Simulation summary

Calculations on orthorhombic HfNAt (Pmmn) with r2SCAN+D3(BJ) yield a volume of 24.7 Å³/atom. With HSE06, we obtain for trigonal CaZrSeO6 (P312) (+1.6% (11-20) biaxial strain) (remark: doubtful) a hole mass (harmonic mean over directions) of 5.461 m_e. Calculations on Zr10MnW (P-1) with PBEsol yield a formation energy of 0.03 eV/atom. Calculations on MgSiO3 post-perovskite (Cmcm) (at 4.5 GPa) with rigid-ion Morse (force field) yield a volume of 8.5 Å³/atom. As measured, MgSiO3 (Pbca) at ambient pressure has a volume of 10.41 Å³/atom (diffraction). Calculations on SrCaPdNiAs4 (P1) (-0.5% uniaxial strain along [100]) with r2SCAN yield a lattice constant a of 6.262 Å, a lattice constant b of 6.313 Å, a lattice constant c of 8.563 Å, a density of 6.015 g/cm³, a mean distance to the nearest neighbour of 2.611 Å and a shortest distance from Ca to its first shell of neighbours of 3.123 Å. Calculations on monoclinic W2VS3Se3 (Cm) (-3% (100) biaxial strain) with rev-vdW-DF2 yield a density of states within about 0.2 eV of the Fermi level of 0.420 states/eV per atom, an energy relative to the unstrained cell of 16.13 meV/atom and a mean in-plane stress, positive in tension of -4.651 GPa. Calculations on HfCoIn5 (P4/mmm) with r2SCAN+rVV10 yield a density of states within about 0.2 eV of the Fermi level of 0.427 states/eV per atom. With LDA+SOC, we obtain for hexagonal CaAgBi (P63mc) (at 2 GPa) a volume of 23.8 Å³/atom. With HSE06@PBE, we obtain for cubic SnO2 (Fd-3m) (+4.5% shear, axes [110] and [001]) a theoretical band gap of 3.50 eV. In experiments on unstrained SnO2 (rutile, P42/mnm), the band gap is 3.8 eV (powder, UV-vis-NIR diffuse reflectance). Calculations on orthorhombic Mn4RhPdNi2 (Cmmm) (at 10 GPa) with PET-OMat-S (machine-learned potential) yield a volume of 11.4 Å³/atom. Calculations on NbWB2 (Amm2) with PBEsol yield a volume of 10.7 Å³/atom. Calculations on TaIr7 (Fm-3m) with OFR2 yield a volume of 14.4 Å³/atom. Calculations on tetragonal MnCo2InN (P4/mmm) (-0.8% axial strain in the [001] direction) with PBEsol yield a mean transverse strain of 0.152 %. With HSE06, we obtain for MgCu2SiSSe3 (Cm) (+0.8% biaxial strain in the (001) plane) a theoretical smallest direct gap of 2.186 eV, a hole mass (harmonic mean over directions) of 0.507 m_e, an energy relative to the unstrained cell of 0.686 meV/atom and a mean in-plane stress, positive in tension of 0.631 GPa. Calculations on Mn8Sn (I4/mmm) (+2% uniaxial strain along [001], other dimensions held) with optB86b-vdW yield a density of states within about 0.2 eV of the Fermi level of 1.259 states/eV per atom. With TM, we obtain for tetragonal BaLa5S8 (I-4) a density of states within about 0.4 eV of the Fermi level of 0.572 states/eV per atom. Calculations on cubic Mg2Ga6N (Fm-3m) with PBEsol yield a theoretical band gap of 0.00 eV. With r2SCAN-L, we obtain for Sc2BiSb (P-6m2) (remark: doubtful: it includes the strain energy of another functional's geometry) an energy relative to the P3m1 order with 25% unlike pairs of 0.097 meV/atom. Calculations on rhombohedral Co3Cu4 (R3m) with PET-OMat-S (machine-learned potential) yield an elastic constant C44 of 53.26 GPa, a Poisson's ratio (Hill average) of 0.321, a longitudinal speed of sound in a polycrystal of 5.278 km/s, a transverse speed of sound in a polycrystal of 2.709 km/s and an elastic Debye temperature of 401.6 K. Calculations on tetragonal Ba2MnSeO6 (P4/mmm) with r2SCAN (remark: not the ground state) yield a formation energy of -2.05 eV/atom. Calculations on trigonal HfTaCN (P3m1) with r2SCAN yield a volume of 11.9 Å³/atom. Calculations on C13H16Ru (P-1) (at 2 GPa) with rVV10 (remark: without LO-TO splitting) yield a highest zone-center phonon frequency of 3144 cm-1. With vdW-DF-cx, we obtain for K2AlH5 (P4/mmm) a mean electron effective mass of 0.46 m_e. Calculations on tetragonal LiMn2Rh3 (P4/mmm) with r2SCAN yield a density of states within about 0.2 eV of the Fermi level of 0.904 states/eV per atom, a spin polarisation near the Fermi level of 60.42 % and a largest spin moment on one atom of 3.668 μB.